DFT results

Calculations on VFeCo6 [P-6m2] with GGA-PBEsol (remark: doubtful) yield a volume of 10.5 Å³/atom. With LDA, we obtain for CrZn6Ga6 [C2/m] a calculated band gap of 0.00 eV. With r²SCAN, we obtain for lithium aluminum selenide (LiAlSe2) [I-42d] (uniaxial strain ∥ [100]: -1.6%) a volume of 23.0 Å³/atom. Calculations on Ag8In3Sb [R3m] with HSEsol yield a volume of 19.6 Å³/atom. With r²SCAN, we obtain for thorium(IV) sulfide (ThS2) [P4/nmm] a volume of 23.1 Å³/atom. When ThS2 (Pnma) is measured, the volume is 22.25 Å³/atom (diffraction). Calculations on B5SbAs4 [R3m] with r²SCAN yield a density of 5.410 g/cm³, a mean distance to the nearest neighbour of 2.082 Å, a lattice constant a of 3.455 Å, a lattice constant c of 42.35 Å and a mean distance from the Sb site to its 4 nearest neighbours of 2.199 Å. With HSE06, we obtain for Cd2Mg4S5Se [P3m1] (+1.5% shear strain between [11-20] and [0001]) a calculated band gap of 2.28 eV. Calculations on NbW6Al [P4/mmm] with HSE06 yield a density of states within about 0.2 eV of the Fermi level of 0.538 states/eV per atom. Calculations on TaRu [P4/mmm] (uniaxial strain ∥ [001]: -1.5%) with SG4 yield a density of states within about 0.2 eV of the Fermi level of 0.985 states/eV per atom, a mean Fermi velocity of 4.794 10⁵ m/s, an energy relative to the unstrained cell of 2.208 meV/atom and a uniaxial stress, positive in tension of -3.146 GPa. Calculations on LaMnSiN [P4/nmm] with PET-OMat-S (machine-learned potential) yield a volume of 15.7 Å³/atom. With GGA-PBEsol, we obtain for Zn3Se2Te [I-4m2] (uniaxial strain ∥ [100]: +1%) a volume of 24.3 Å³/atom. Calculations on AgPtCuAl5 [P4mm] (+1.5% uniaxial strain along [001]) with r²SCAN yield a density of states within about 0.2 eV of the Fermi level of 0.274 states/eV per atom, an energy relative to the unstrained cell of 1.376 meV/atom and a uniaxial stress, positive in tension of 1.711 GPa.